First-principles data

| Formula | Symmetry | System | Functional | Remark | Result | measured |
|---|---|---|---|---|---|---|
| monoclinic CdN4H8Cl2 | C2/m, No. 12 | - | PBEsol+D3 | - | calculated smallest direct gap 4.377 eV | - |
| tetragonal Rb2GeBr2I2 | I4/mmm, No. 139 | (001)-plane biaxial strain: -1% | r2SCAN | - | calculated smallest direct gap 1.286 eV | - |
| orthorhombic PF3 | Ama2, No. 40 | P = 2 GPa | HSE06+D3 | - | calculated smallest direct gap 7.455 eV | - |
| monoclinic InScY2Na4S8 | C2/m, No. 12 | - | r²SCAN-L | - | calculated smallest direct gap 1.529 eV | - |
| monoclinic C20H8S2 | P2_1/c, No. 14 | P = 3 GPa | LDA | - | calculated smallest direct gap 1.877 eV | - |
| CuAg3Mo2Te8 | F222 | +2% biaxial strain in the (010) plane, other dimensions held | rev-vdW-DF2 | doubtful: the gap is so narrow that the bands may be crossed or inverted | calculated smallest direct gap 0.198 eV | - |
| rhombohedral ordered Si0.125Ge0.875N2 | R-3, No. 148 | - | HSE06 | - | calculated smallest direct gap 4.424 eV | - |
| monoclinic C2H3AuClN | P2_1/m, No. 11 | P = 1 GPa | evGW0@r²SCAN | - | calculated smallest direct gap 5.938 eV | - |
| Cs2ScAgH6 | Fm-3m | - | HSE06 | - | calculated smallest direct gap 3.627 eV | - |
| tetragonal silver aluminum tin telluride AgAlSnTe4 | I-4, No. 82 | - | SOGGA11-X | - | calculated smallest direct gap 3.127 eV | - |
| orthorhombic CH3Cl3Sn | Pnma, No. 62 | P = 2 GPa | r²SCAN0 | - | calculated smallest direct gap 6.183 eV | - |
| trigonal sodium beryllium lead phosphide Na2BePbP2 | P3m1, No. 156 | - | HSE06 | - | calculated smallest direct gap 1.201 eV; hole mass (harmonic mean over directions) 0.271 m_e | - |
| triclinic C10H6Cl6N2O2 | P-1, No. 2 | - | DD-PBE0 | - | calculated smallest direct gap 5.062 eV | - |
| Si2CGe | Pmc21 | -1% biaxial strain in the (100) plane | GFN1-xTB (tight binding) | doubtful: the gap is so narrow that the bands may be crossed or inverted | calculated smallest direct gap 0.185 eV | - |
| tetragonal ordered Ba0.5Sr0.5TiSn2O6 | I4mm, No. 107 | (001)-plane biaxial strain: -1% | GW (G0W0@HSE06) | - | calculated smallest direct gap 3.700 eV | - |
| delafossite InAgO2 | - | (11-20)-plane biaxial strain: -3% | GAM | - | calculated smallest direct gap 1.216 eV | unstrained InAgO2 (3-layer polytype, R-3m): smallest direct gap = 3.0 eV (powder, diffuse reflectance) |
| triclinic ordered Sr5N2Se0.5S1.5 | P1, No. 1 | - | MS0 | - | calculated smallest direct gap 1.315 eV | - |
| triclinic C2H6N10O2 | P-1, No. 2 | - | optB86b-vdW | - | calculated smallest direct gap 3.449 eV | - |
| tetragonal calcium tantalum oxide CaTa2O6 | P4/mmm, No. 123 | - | HSE06 | - | calculated smallest direct gap 4.231 eV; shear modulus (Hill average) 103.1 GPa; Young's modulus (Hill average) 268.1 GPa; elastic constant C11 469.7 GPa; elastic constant C12 65.38 GPa; elastic constant C13 115.9 GPa | - |
| monoclinic C16H10HgN4S4 | C2, No. 5 | - | HSE06+D3(BJ) | - | calculated smallest direct gap 3.205 eV | - |
| ScGe2BiSe5 | R3m | - | HSE06 | - | calculated smallest direct gap 0.554 eV | - |
| orthorhombic SiN | Pnnm, No. 58 | P = 8 GPa | HSE06 | - | calculated smallest direct gap 3.154 eV | - |
| monoclinic indium sulfide In2S3 | Cc, No. 9 | -4.5% uniaxial deformation along [010], cell otherwise fixed | mBEEF | - | calculated smallest direct gap 2.399 eV | unstrained In2S3 (β, I41/amd): smallest direct gap = 2.03 eV (300 K, optical) |
| tetragonal ordered InP0.4As0.6 | I-4m2, No. 119 | (110) biaxial strain, ε_∥ = +1.6%, ε_⊥ = 0 | HSE06 | - | calculated smallest direct gap 0.532 eV; energy relative to the unstrained cell 5.734 meV/atom; mean in-plane stress, positive in tension 2.121 GPa | InP0.4As0.6 (alloy, F-43m): band gap = 0.79 eV (film, 77 K, photoluminescence) |
| Mg2TiO4 | Imma | - | GW (G0W0@PBEsol) | - | calculated smallest direct gap 6.479 eV | - |
| rutile SnO2 | P42/mnm | - | HSEsol | - | calculated smallest direct gap 2.785 eV | band gap = 3.7 eV (rutile) |
| cubic thallium tin fluoride Tl2SnF6 | Fm-3m, No. 225 | - | HSE06@PBE | - | calculated smallest direct gap 5.569 eV | - |
| cubic GeSiO3 | Pm-3m, No. 221 | - | HSEsol | - | calculated smallest direct gap 3.429 eV; median energy of the optical transitions 7.119 eV | - |
| tetragonal lithium barium niobium oxide Li2BaNb2O7 | I4/mmm, No. 139 | - | GW (G0W0@HSE06) | - | calculated smallest direct gap 3.704 eV | - |
| C5H8N4O4 | Cc | at 6 GPa | DSH | - | calculated smallest direct gap 6.597 eV | - |
| rhombohedral indium tantalum fluoride InTaF6 | R-3, No. 148 | - | TASK | - | calculated smallest direct gap 4.392 eV | - |
| orthorhombic ScSF | Pmmn, No. 59 | - | r²SCAN+D3(BJ) | - | calculated smallest direct gap 2.528 eV | - |